Computed values

1. Ba2Sr2CdSc2HfO8Te2 in I-4m2: DFT-r2SCAN atomic volume 18 Å3/atom
2. LiNbO3-type ZnSnO3: r2SCANh atomic volume 11 Å3/atom
3. Pt2Ti9N8 in R-3m: DFT-r2SCAN atomic volume 10 Å3/atom
4. PtGe11O24 in C2: r2SCANh atomic volume 9 Å3/atom
5. Ac2ScAlO6 in R-3: DFT-r2SCAN atomic volume 13 Å3/atom
6. CsSc3O5 (cesium scandium oxide) in C2/m: r2SCAN+rVV10 atomic volume 15 Å3/atom
7. ScHfN2 (scandium hafnium nitride) in I41/amd: DFT-r2SCAN atomic volume 11 Å3/atom
8. Mo3GaB3 in Cmcm: DFT-r2SCAN atomic volume 11 Å3/atom
9. Cs3Ga7Si6Sb4 in F-43m: r2SCAN+rVV10 atomic volume 25 Å3/atom
10. Zr3N4 (zirconium nitride) in Cmcm: DFT-r2SCAN atomic volume 12 Å3/atom; vs experimental value: Zr3N4 (I-43d): volume 10.94 Å³/atom (diffraction)
11. RhTa7Nb7ReO40 in P1: r2SCANh atomic volume 18 Å3/atom
12. TiRe4Si (titanium rhenium silicide) in Cmmm: DFT-r2SCAN atomic volume 14 Å3/atom